LaFeC<sub>2</sub> in Amm2 (double counting: fixed, bands: r2scan, kelvin: 600) was studied in r2SCAN+DMFT at 600 K with a fixed double counting, where its resistivity's change with a tenth of the assumed scattering rate equals 67 %.

Au<sub>8</sub>Si<sub>3</sub> in Ibam was studied in r2SCAN, from the Fermi surface, where its mean plasma frequency equals 4.00 eV.

BiS2 in C2/m was studied in r2SCAN+rVV10, where its density equals 5.66 g/cm³, its energy above competing phases equals 82 meV/atom and its cohesive energy equals 3.20 eV/atom.

CsRb4Li4Mg6H7F14 in Cmmm was studied in r2SCAN+rVV10, where its magnetic moment equals 0.00 μB per atom.

Within r2SCAN+rVV10, Fe<sub>2</sub>VSe<sub>3</sub> in P2<sub>1</sub>/m is found to have a free path beyond which half of the heat is carried at 300 K by the Boltzmann equation in r2SCAN of 57.4 nm and a share of the heat-carrying phonons' scattering that is by four-phonon collisions at 300 K by the Boltzmann equation in r2SCAN of 4.3 %.

Within r2SCAN+rVV10, the (1 1 0) surface of Cs<sub>2</sub>NdIO<sub>6</sub> in Fm-3m is found to have a surface energy of 1.05 J/m².

Sn<sub>3</sub>SbTe<sub>2</sub> in Immm was studied in r2SCAN+rVV10, where its formation energy equals -0.17 eV per atom.

lithium superoxide (LiO<sub>2</sub>) in P6<sub>3</sub>/mmc was studied in r2SCAN, where its bulk modulus equals 63 GPa.

Within r2SCAN, Ga3AlO6 in Cm (temperature: 300, carriers: electrons, doping: 19) is found to have a longitudinal modulus, as AMSET was given it of 303 GPa.

Within r2SCAN, Sc<sub>2</sub>RhIn in P4/mmm is found to have a shear modulus of 37 GPa and a Young's modulus of 99 GPa.

As measured, CrVO4 (Cmcm) has an ordered moment of 2.1 μB (for Cr, 4.2 K). chromium vanadate (CrVO<sub>4</sub>) in Cc was studied in r2SCAN+U, where its largest atomic moment equals 2.34 μB, its magnetisation equals 0.58 T and its lead of parallel spins over the best other order equals 7 meV per magnetic atom.

Within GW (G0W0 from r2SCAN), ThHf<sub>3</sub>Zr<sub>4</sub>TeS<sub>23</sub> in Pm (start: r²SCAN) is found to have a calculated band gap of 1.25 eV.

Within r2SCAN, SrTa<sub>4</sub>O<sub>11</sub> in P6<sub>3</sub>22 is found to have a magnetic moment of 0.00 μB per atom.

Ba<sub>2</sub>FeSbO<sub>6</sub> in Fm-3m was studied in r2SCAN+U, where its largest atomic moment equals 4.02 μB, its magnetisation equals 0.00 T and its lead of parallel spins over the best other order equals -49 meV per magnetic atom.

Experiment gives SiC (phase not stated) a band gap of 3.23 eV (one of several polytypes). Within GW (G0W0 from r2SCAN), SiC in Pbca is found to have a calculated band gap of 3.72 eV.

Within r2SCAN+rVV10, Nb<sub>3</sub>TeIBr<sub>3</sub>Cl<sub>3</sub> in P3m1 is found to have a volume of 26.9 Å³ per atom.

In the lab, In3As2P (alloy, F-43m) shows a band gap of 0.7 eV (0 K, transmission edge and photoluminescence). In<sub>3</sub>As<sub>2</sub>P in Imm2 was studied in HSE06, where its calculated band gap equals 0.72 eV.

indium monosulfide (InS) in R3m (carriers: electrons) was studied in PBEsol, with the gap widened to HSE06's, where its electronic permittivity with the gap widened to HSE06's equals 6.2 and its static permittivity with the gap widened to HSE06's equals 8.7.

Within r2SCAN, Zr<sub>6</sub>TaN<sub>7</sub> in R-3 is found to have a magnetic moment of 0.00 μB per atom.

Within r2SCAN, CoBe<sub>2</sub> in P-62m (spin-orbit: if heavy) is found to have a logarithmic mean energy of the phonons that couple of 23.0 meV and a product of λ and the phonons' mean square energy in r2SCAN, with any correction for spin-orbit coupling of 376 meV².

Within r2SCAN+rVV10, Sr4Dy4AgCu2AuTe6Se6 in Pm (temperature: 100) is found to have a lattice thermal conductivity in its best direction at 100 K by the Boltzmann equation in r2SCAN of 2.55 W/(m K), a mean lattice thermal conductivity with one isotope of each element at 100 K by the Boltzmann equation in r2SCAN of 1.85 W/(m K), a share of the heat-carrying phonons' scattering that is by four-phonon collisions at 100 K by the Boltzmann equation in r2SCAN of 6.5 %, a free path beyond which half of the heat is carried at 100 K by the Boltzmann equation in r2SCAN of 26.2 nm, a lattice thermal conductivity along a at 100 K by the Boltzmann equation in r2SCAN of 1.56 W/(m K) and a lattice thermal conductivity along b at 100 K by the Boltzmann equation in r2SCAN of 2.55 W/(m K).

Within r2SCAN, the (2-1-13) surface of Zr8Tc in R-3 is found to have a surface energy of 1.70 J/m².

The (001) surface of PrCr2Si2C in P4/mmm was studied in r2SCAN, where its work function equals 2.38 eV.

Cu<sub>3</sub>Al in I4/mmm was studied in r2SCAN, from the Fermi surface, where its mean plasma frequency equals 8.70 eV.

Mg3BiN in Pm-3m was studied in HSE06, where its calculated band gap equals 1.28 eV.

Within r2SCAN+rVV10, KBaHgSbO<sub>6</sub> in I-4m2 is found to have a density of 6.88 g/cm³ and a cohesive energy of 3.87 eV/atom.

Within r2SCAN+U, Cu<sub>3</sub>Sc<sub>2</sub>AlO<sub>6</sub> in P6<sub>3</sub>/mcm is found to have a shear modulus of 56 GPa and a Young's modulus of 150 GPa.

Within PBEsol, with HSE06's band energies, KSnSb in P6<sub>3</sub>mc (carriers: electrons) is found to have an electron mobility from full matrix elements, along the best axis of 350 cm²/(V s), an electron mobility in the basal plane, where the crystal is tetragonal, trigonal or hexagonal of 350 cm²/(V s), an electron mobility along c, where the crystal is tetragonal, trigonal or hexagonal of 150 cm²/(V s), a weighted electron mobility, the mobility times the density-of-states mass to the power 3/2 of 220 cm²/(V s), a momentum relaxation time of electrons of 41 fs and a size of the Seebeck coefficient with 10¹⁸ electrons per cm³, by that model of 450 μV/K.

MgTi<sub>3</sub>Ta<sub>2</sub>N<sub>6</sub> in C2/m was studied in PBEsol, where its formation energy equals -1.57 eV per atom.

The (10-11) surface of GeS in P63mc was studied in r2SCAN (remark: perhaps lowered by a distortion), where its surface energy equals 0.22 J/m².

Mg3AsP in R-3 was studied in HSE06+D3, where its formation energy equals -0.70 eV per atom.

aluminum orthoborate (AlBO<sub>3</sub>) in C2/c was studied in r2SCAN, where its formation energy equals -2.91 eV per atom.